First-principles data

B3LYP run on NaLiTeO4 [I-4], +0.8% uniaxial strain along [110] finished: volume = 16.9 Å3/atom
DFT-HSE06 run on Cu2GaS3 [Cm] finished: volume = 18.5 Å3/atom
WC run on BaPbC4N4S4 [C2] (remark: doubtful: it includes the strain energy of another functional's geometry) finished: E_f = -0.15 eV/atom
PET-MAD-S 1.6+D3(BJ) (machine-learned potential) run on ordered Sc0.25In0.25Ga0.5N [P2/m], +2% uniaxial strain along [001] finished: volume = 10.6 Å3/atom
PET-OMAD-S (machine-learned potential) run on K2MgPbTe4 [I-42m] finished: frequency of the lowest Γ-point optical mode (negative values denote imaginary frequencies) = 32.65 cm-1
DFT-HSE06 run on wurtzite-stannite Cu2CdSiSe4, +2% uniaxial strain along [010] finished: computed E_g^dir = 1.579 eV, strain energy = 1.808 meV/atom, uniaxial stress (tension positive) = 1.273 GPa
DFT-HSE06 run on TiVZn4 [P4/mmm] finished: single-crystal elastic constant C33 = 144.2 GPa, single-crystal elastic constant C44 = 102.7 GPa, Poisson's ratio ν_H in the Hill approximation = 0.264, longitudinal sound velocity v_l (polycrystalline) = 5.325 km/s, transverse elastic wave velocity in the polycrystal = 3.016 km/s, Debye temperature from elastic constants = 410.5 K
DFT-r2SCAN run on MgGa2SeSTe2 [P1] finished: E_f = -0.79 eV/atom
DFT-r2SCAN run on CdGeP2 chalcopyrite, -1% uniaxial strain along [001] finished: volume = 22.4 Å3/atom [lab value: unstrained CdGeP2 (I-42d): volume = 22.15 Å³/atom (diffraction)]
DFT-r2SCAN run on VRuAgAu [Pmmm] (remark: doubtful) finished: total magnetic moment per atom = 0.29 μB per atom
DFT-HSE06 run on InGaS2Se [Cm], +2.25% biaxial strain in the (001) plane finished: d_max from S to its first coordination shell = 2.524 angstrom, out-of-plane strain normal to (001) = -1.679 %
DFT-PBEsol run on GaAl5P3As3 [Pmm2] (remark: doubtful) finished: m_e* = 0.31 m₀